Simulation summary

Crystal & Space group & Case & Functional & Remark & Result & lab value \\
\hline
TiSi4C5 & I-4, no. 82 & - & DFT-PBEsol & - & lowest optical phonon at the zone centre (negative if imaginary) 284.4 cm⁻¹; mean electronic relative permittivity 9.869; long-wavelength refractive index (mean over directions) 3.141; birefringence (extraordinary less ordinary index) -0.001 & - \\
InGaZnO4 & R3m, no. 160 & at 10 gigapascals & DFT-r2SCAN & - & lowest optical phonon at the zone centre (negative if imaginary) 87.89 cm⁻¹; mean lattice thermal conductivity at 300 K 26.56 W/(m K); lattice thermal conductivity across the c axis at 300 K 31.21 W/(m K); lattice thermal conductivity along the c axis at 300 K 17.26 W/(m K); mean lattice thermal conductivity at 300 K with a single isotope of each element 27.34 W/(m K) & - \\
Ca6GeO8 & Fm-3m, no. 225 & - & DFT-PBEsol & - & lowest optical phonon at the zone centre (negative if imaginary) 131.0 cm⁻¹; mean lattice thermal conductivity at 300 K 8.311 W/(m K); mean lattice thermal conductivity at 300 K with a single isotope of each element 8.391 W/(m K); mean electronic relative permittivity 3.654; long-wavelength refractive index (mean over directions) 1.911; birefringence (extraordinary less ordinary index) 0.000 & - \\
YZrSb & P4/nmm, no. 129 & - & optB88-vdW & - & lowest optical phonon at the zone centre (negative if imaginary) 81.85 cm⁻¹ & - \\
Rb2H2Te & C2/c, no. 15 & - & r²SCAN+D3(BJ)-ATM & - & lowest optical phonon at the zone centre (negative if imaginary) -49.97 cm⁻¹; mean electronic relative permittivity 3.298; long-wavelength refractive index (mean over directions) 1.816 & - \\
CsRbAu2O4 & Amm2, no. 38 & - & DFT-PBEsol & - & lowest optical phonon at the zone centre (negative if imaginary) 50.69 cm⁻¹ & - \\
gamma-InSe & R3m, no. 160 & shear strain of +3% between the [1-100] and [0001] directions & HSE06+D3 & - & lowest optical phonon at the zone centre (negative if imaginary) 39.39 cm⁻¹ & - \\
Sb2O2Se & I4/mmm, no. 139 & - & DFT-r2SCAN & - & lowest optical phonon at the zone centre (negative if imaginary) -109.8 cm⁻¹ & - \\
MgZr3N & Pmmm, no. 47 & -3.6% (100) biaxial strain, out-of-plane dimension fixed & DFT-r2SCAN & - & lowest optical phonon at the zone centre (negative if imaginary) 146.0 cm⁻¹ & - \\
YNbN2 & P6_3/mmc, no. 194 & +4.5% (0001) biaxial strain, out-of-plane dimension fixed & DFT-HSE06 & - & lowest optical phonon at the zone centre (negative if imaginary) 102.1 cm⁻¹ & - \\
Sc9Hf2Zr & Immm, no. 71 & - & SevenNet-0 (machine-learned potential) & - & lowest optical phonon at the zone centre (negative if imaginary) 49.81 cm⁻¹ & - \\
InScSeTe2 & R-3m, no. 166 & at the lattice parameters of BiScSeTe2 & rVV10 & doubtful: differences from other cells or methods may come from unequal k-meshes, smearings or other settings & lowest optical phonon at the zone centre (negative if imaginary) -41.63 cm⁻¹ & - \\
InAl3AsSb3 & Cm, no. 8 & (001) in-plane biaxial strain of +1% & DFT-HSE06 & - & lowest optical phonon at the zone centre (negative if imaginary) 45.30 cm⁻¹ & - \\
Ba2ZnAl & R3m, no. 160 & - & PET-OMAD-S (machine-learned potential) & - & lowest optical phonon at the zone centre (negative if imaginary) 50.03 cm⁻¹ & - \\
Fr2K6Te3Se & Fmm2, no. 42 & at the lattice parameters of Fr2Rb6Te3Se & DFT-r2SCAN & - & lowest optical phonon at the zone centre (negative if imaginary) 14.75 cm⁻¹; mean electronic relative permittivity 3.269; long-wavelength refractive index (mean over directions) 1.808 & - \\
B2 RuAl & - & [111] axis strained uniaxially by -4.5% & DFT-PBEsol & - & lowest optical phonon at the zone centre (negative if imaginary) 307.2 cm⁻¹; resistivity from phonons at 300 K (in the basal plane) 6.742 μΩ cm; resistivity from phonons at 300 K (along c) 6.265 μΩ cm; electron-phonon coupling constant λ 0.365; electrons' mean free path at 300 K 8.946 nm & unstrained RuAl (Pm-3m): resistivity = 14.3 μΩ cm (polycrystal, 300 K, van der Pauw) \\